{"compound": "Sn3TiS4Se4", "space_group": "C2/m", "method": "LDA", "computed band gap [eV]": 0.00}
{"compound": "SnPbCs4Se6", "space_group": "Cm", "system": "(001) biaxial strain, ε = +3%", "method": "SCAN", "computed band gap [eV]": 1.30}
{"compound": "SnGeSi2O8", "space_group": "Pm", "system": "(001) in-plane biaxial strain of +2%, no out-of-plane cell relaxation", "method": "GGA-PBEsol", "computed band gap [eV]": 1.79}
{"compound": "Mo2WZrN4", "space_group": "P2/m", "system": "3 GPa", "method": "AM05", "computed band gap [eV]": 0.00}
{"compound": "Y2AlAs3", "space_group": "P-6m2", "method": "r²SCAN", "computed band gap [eV]": 0.00}
{"compound": "Mg2SiSe6S", "system": "atomically thin sheet", "method": "vdW-DF", "computed band gap [eV]": 1.44}
{"compound": "Zr3Se", "space_group": "P6322", "method": "r²SCAN", "computed band gap [eV]": 0.00}
{"compound": "YScAl2O6", "space_group": "P21/c", "method": "r²SCAN", "computed band gap [eV]": 3.89}
{"compound": "TaOsMgZn", "space_group": "P4mm", "system": "at 8 GPa", "method": "WC", "computed band gap [eV]": 0.00}
{"compound": "In5P3As2", "space_group": "Cm", "observed": "In5P3As2 (alloy, F-43m): band gap 0.93 eV (film, 4 K, photoluminescence)", "method": "r2SCAN+rVV10", "computed band gap [eV]": 0.65}
{"compound": "IrPbPAs", "space_group": "P3m1", "system": "(0001) biaxial strain, ε = +1%", "method": "r²SCAN", "computed band gap [eV]": 0.00}
{"compound": "cubic perovskite TiCaO3", "observed": "TiCaO3 (Pnma): band gap 3.62 eV", "method": "GW (G₀W₀@PBE)", "computed band gap [eV]": 3.43}
{"compound": "HfZr4O10", "space_group": "Immm", "method": "HSE06", "computed band gap [eV]": 5.02}
{"compound": "MgGe2SnO5", "space_group": "P3m1", "method": "rev-vdW-DF2", "computed band gap [eV]": 0.00}
{"compound": "InGaBP3", "space_group": "P3m1", "method": "GGA-PBEsol", "remark": "doubtful: the gap is so narrow that the bands may be crossed or inverted", "computed band gap [eV]": 0.02}
{"compound": "MoWS4", "space_group": "Pm", "system": "(001) biaxial strain, ε = +1%", "observed": "unstrained MoWS4 (alloy, P63/mmc): band gap 1.4 eV (photoluminescence at ambient conditions)", "method": "GW (G₀W₀@PBE)", "computed band gap [eV]": 1.21}